DFT results

Crystal, Symmetry, System, Functional, Result, experiment
CoIrTi2CuAl5, Pm, -, revTPSS, density of states within about 0.2 eV of the Fermi energy 0.500 states/eV per atom, -
Al2SiGeO7, Cm, -, HSEsol, calculated energy band gap 5.6 eV, -
Mn3Mg2LiO8, R3m, (0001) plane strained biaxially by -2.4%, GGA-PBEsol, cell parameter a 5.590 Å; c 14.75 Å; theoretical density 4.347 g/cm^3; nearest-neighbor distance averaged over all atoms 1.901 Å; shortest center-to-vertex distance in the Mn coordination polyhedron 1.880 Å; distance from Mn to its farthest first-shell neighbor 1.939 Å, -
GeSi7C8, P3m1, -, GGA-PBE, cell parameter a 3.114 Å; c 20.39 Å; theoretical density 3.543 g/cm^3; nearest-neighbor distance averaged over all atoms 1.901 Å, -
Cu3PAs, P-6m2, 8 GPa, SCAN, density of states within about 0.2 eV of the Fermi energy 0.692 states/eV per atom, -
VWO3F2, Cmcm, -, PBE+U, atomic volume 14 Å^3/atom, -
1T-SnSe2, -, 2 GPa, PBE+D3(BJ), cell parameter a 3.813 Å; c 5.777 Å; theoretical density 6.314 g/cm^3; nearest-neighbor distance averaged over all atoms 2.717 Å; shortest center-to-vertex distance in the Se coordination polyhedron 2.717 Å; distance from Se to its farthest first-shell neighbor 2.717 Å, "SnSe2 (P-3m1) at ambient pressure: a = 3.811, c = 6.137 Å (powder X-ray diffraction); SnSe2 (trigonal, P-3m1) at ambient pressure: density = 6.01 g/cm³"
HfSi2, Fm-3m, -, SCAN, heat of formation 0.3 eV/atom, -
cubic GeTe, Fm-3m, -, GGA-PBEsol, heat of formation -0.1 eV/atom, GeTe (R3m): formation enthalpy = -49.6 kJ/mol (at 298 K)
NiCu, P-6m2, 2.5 GPa, GGA-PBE, average band velocity magnitude at EF 3.359 10⁵ m/s, -
Sn2Pb2SeSTe2, Pm, (001) plane strained biaxially by +1%, PET-OMAD-S (machine-learned potential), atomic volume 29 Å^3/atom, -
HfRuN2, P-6m2, -, PET-OMAD-S (machine-learned potential), heat of formation -0.3 eV/atom, -
TiNbBa2O6, P4/mmm, -, GGA-PBEsol, bulk modulus B0 182 GPa, -
BiPO4, Cmcm, at 3 GPa, GGA-PBEsol, cell parameter a 6.934 Å; lattice constant b 6.279 Å; c 7.106 Å; theoretical density 6.526 g/cm^3; nearest-neighbor distance averaged over all atoms 1.683 Å; shortest center-to-vertex distance in the P coordination polyhedron 1.542 Å, BiPO4 (P21/m) at ambient pressure: density = 6.323 g/cm³
cubic perovskite CdCsF3, -, uniaxial strain ∥ [001]: +2.4%, PBE+D3, elastic strain energy 2.396 meV/atom; axial stress under uniaxial loading (tensile positive) 1.786 GPa, -
LuLaS2Cl2, R3m, 6 GPa, MACE-MPA-0+D3(BJ) (machine-learned potential), atomic volume 23 Å^3/atom, -